{"formula": "TiNbZr4Zn6", "sg": "I4/mmm", "xc": "r²SCAN", "computed band gap [eV]": 0.00}
{"formula": "LaMnSi2", "sg": "Cmcm", "xc": "HSE", "net magnetic moment [μB per atom]": 0.98, "experiment": "net moment 0.45 μB/atom (extrapolated to infinite field, at 4.2 K, by magnetic measurements, on a polycrystal)"}
{"formula": "InGa2AlSb4", "sg": "Amm2", "case": "-1% biaxial strain in the (100) plane", "xc": "GGA-PBEsol", "remark": "without LO-TO splitting", "highest zone-center phonon frequency [cm⁻¹]": 315}
{"formula": "Sc3Bi2AgSe8", "sg": "R3m", "xc": "HSE", "computed band gap [eV]": 1.72}
{"formula": "barium zinc tungstate", "sg": "I4/mmm", "case": "on the lattice of Sr2ZnWO6", "xc": "r²SCAN", "mean distance to the nearest neighbour [Å]": 2.095, "mean distance from the Ba site to its 12 nearest neighbours [Å]": 2.806}
{"formula": "ZrTa2C3", "sg": "Immm", "xc": "HSE", "lowest optical phonon at the zone centre (negative if imaginary) [cm⁻¹]": 125.5}
{"formula": "In2GaAl2P5", "sg": "R3m", "xc": "GFN1-xTB (tight binding)", "volume [Å³ per atom]": 23.5}
{"formula": "copper zinc tin selenide", "sg": "I-42m", "case": "+2% biaxial strain in the (110) plane", "xc": "GGA-PBEsol", "energy relative to the unstrained cell [meV/atom]": 6.209, "mean in-plane stress, positive in tension [GPa]": 2.189}
{"formula": "Ti2PdNiZn2In2", "sg": "P-4m2", "case": "on the lattice of Zr2PdNiZn2In2", "xc": "HISS", "density of states within about 0.2 eV of the Fermi level [states/eV per atom]": 0.358}
{"formula": "RbYS2", "sg": "R-3m", "xc": "PET-OMAD-S (machine-learned potential)", "volume [Å³ per atom]": 26.4, "experiment": "volume 26.95 Å³/atom (302 K, diffraction)"}
{"formula": "BeHg6Se5Te2", "sg": "R3m", "xc": "SevenNet-l3i5 (machine-learned potential)", "volume [Å³ per atom]": 30.6}
{"formula": "SrCaMg4Si2Sn2", "sg": "Amm2", "xc": "GGA-PBEsol", "remark": "without LO-TO splitting", "highest zone-center phonon frequency [cm⁻¹]": 318}